DFT results

compound; symmetry; case; experimental value; functional; remark; mean atomic volume [Å³/atom]
C18H10Cl2N2O4; P21/c; at 6 GPa; C18H10Cl2N2O4 (P21/c) at ambient pressure: volume = 10.73 Å³/atom (305 K, diffraction); r²SCAN+D3(BJ); -; 8.3
Li2Ta2SeTe3; P3m1; at 2 GPa; -; r²SCAN0; -; 20.4
Ti3ZnLi2O8; P213; biaxial ε∥ = +0.8%, (001) plane; -; rigid-ion Morse (force field); doubtful: the cell isn't fully relaxed; 10.7
GaFe3Mn2S8; R-3m; -; -; HISS; doubtful; 17.6
In2Ni3Se2; R-3m; -; -; PBEsol; -; 16.6
CaNb2Se6; C2/m; -; -; LDA; -; 26.3
MgPb3Sn2Se6; P3m1; +1% uniaxial strain along [11-20]; -; LDA; -; 25.6
Pb2BiTaO6; C2/m; -; -; SCAN; -; 14.9
PuBi; Fm-3m; -; -; MS1; -; 31.5
In4NPAs2; P3m1; -; -; r2SCAN; -; 24.4
Te2Se; R3m; under 1.5 GPa pressure; -; HSE06+D3; -; 28.9
titanium orthosilicate (TiSiO4); P21; -; -; SevenNet-0 (machine-learned potential); -; 18.7
Zn6Co5Mn; Cmmm; -; -; PET-OMat-S (machine-learned potential); -; 12.2
WTiS2Se2; P3m1; -; -; GFN1-xTB (tight binding); doubtful: it relaxed to a cell whose proportions differ from the given one's by over 8%; 17.5
AlCu8; C2/m; -; -; PET-OMat-S (machine-learned potential); -; 12.1
Al3SiCP2N; P1; -; -; MACE-MPA-0 (machine-learned potential); -; 15.0